Computed values

F2 O2 Pt1 (space group #2) by vdW-DF-cx => average volume per atom 13.4 Å³ per atom
MgZnS2 (space group P3m1), +2% uniaxial strain along [1-100] by r2SCAN => average volume per atom 21.3 Å³ per atom
GdNbO4 (space group P2/c) by r2SCANh => average volume per atom 12.5 Å³ per atom
Al1 Au1 Ba1 Ge2 (space group #107) by r2SCAN+SOC => average volume per atom 22.6 Å³ per atom
Ge1 P2 Sn1 (space group #122) by rev-vdW-DF2 => average volume per atom 23.5 Å³ per atom
Al2 Mg1 S1 Se3 (space group #8) by r2SCAN => average volume per atom 24.4 Å³ per atom
tetragonal AgInS₂ by HSE06 => average volume per atom 24.8 Å³ per atom [experimental value: volume 24.16 Å³/atom (diffraction)]
Ni3Sb (space group P63/mmc) by HSE06 => average volume per atom 12.5 Å³ per atom [experimental value: Ni3Sb (Pmmn): volume 13.02 Å³/atom (diffraction)]
ScMoFe4 (space group F-43m) by PET-OMat-S (machine-learned potential) => average volume per atom 13.1 Å³ per atom
TiZrCu2 (space group P4mm) by LDA => average volume per atom 14.8 Å³ per atom
Al4 La1 W2 (space group #139) by PBEsol => average volume per atom 17.7 Å³ per atom
Al1 Ga1 In1 P3 (space group #20) by GFN1-xTB (tight binding) => average volume per atom 23.0 Å³ per atom
Al3 In1 N4 (space group #156), uniaxial strain ∥ [0001]: +1% by PET-MAD-S 1.6 (machine-learned potential) => average volume per atom 11.7 Å³ per atom
clinobisvanite (VBiO₄) by PBEsol => average volume per atom 12.6 Å³ per atom [experimental value: volume 12.93 Å³/atom (4 K, diffraction)]
MgZnO2 (space group Cmmm), -0.5% biaxial strain in the (001) plane by PBEsol => average volume per atom 12.3 Å³ per atom
Cs1 F6 K1 Zr1 (space group #149), biaxially strained by -3% in the (101̄0) plane by PET-MAD-S 1.6 (machine-learned potential) => average volume per atom 22.4 Å³ per atom
InAl4PAs4 (space group Imm2) by MACE-MPA-0 (machine-learned potential) => average volume per atom 23.9 Å³ per atom
cubic ZrN by PBEsol => average volume per atom 11.8 Å³ per atom [experimental value: volume 11.99 Å³/atom (diffraction)]
Cd1 Hg1 Mg2 Te4 (space group #156), biaxially strained by -2% in the (0001) plane by WC => average volume per atom 33.0 Å³ per atom
Mo1 S1 Te1 (space group #160), biaxially strained by +1% in the (0001) plane by PET-OMAD-S+D3(BJ) (machine-learned potential) => average volume per atom 19.3 Å³ per atom
In3 La1 Rh2 (space group #191) by PBEsol => average volume per atom 21.1 Å³ per atom
Al1 As1 Ga1 Sb1 (space group #160), biaxially strained by -2% in the (0001) plane by r2SCAN => average volume per atom 25.3 Å³ per atom
Mo9 Nb1 W2 (space group #71), biaxially strained by -0.75% in the (010) plane by HSE06 => average volume per atom 15.5 Å³ per atom
Al1 Cu1 In1 Li1 S2 Te2 (space group #1) by PBEsol => average volume per atom 24.2 Å³ per atom
O4 Ru1 Ta1 (space group #65) by PBEsol (remark: doubtful) => average volume per atom 11.1 Å³ per atom
Ag2 Br4 Cs1 Li1 (space group #23) by r2SCAN => average volume per atom 32.4 Å³ per atom
C1 Hf2 N3 Ti2 (space group #164) by HSE03 => average volume per atom 10.7 Å³ per atom
Ni2 Sb1 Sn1 (space group #187) by TM => average volume per atom 16.6 Å³ per atom
Zn4Pd2GaAl (space group P-6m2) by SevenNet-l3i5 (machine-learned potential) => average volume per atom 15.8 Å³ per atom
Cu2 Hg1 S2 Se2 Sn1 (space group #5) by HSE06 => average volume per atom 23.2 Å³ per atom
Hg1 Te5 Zn4 (space group #119), 6 GPa by PBEsol => average volume per atom 26.4 Å³ per atom
ScAgTe2 (space group P-421m) by MS0 => average volume per atom 26.6 Å³ per atom